Simulation summary

compound; symmetry; system; theory; result; observed
monoclinic AlScY₆N₈; No. 12; -; SevenNet-0 (machine-learned potential); volume 13.6 Å3/atom; -
hexagonal Ru₃Mo; No. 187; +3% strain applied along the [11-20] axis; PBE; volume 14.4 Å3/atom; -
Al2PSb; P-4m2; -; LDA; min. optical phonon freq. at Γ (imag. as negative) 97.65 cm⁻¹; -
trigonal Mg₃Sb₂; -; -; PBE+D3; volume 25.8 Å3/atom; volume 26.18 Å³/atom (diffraction)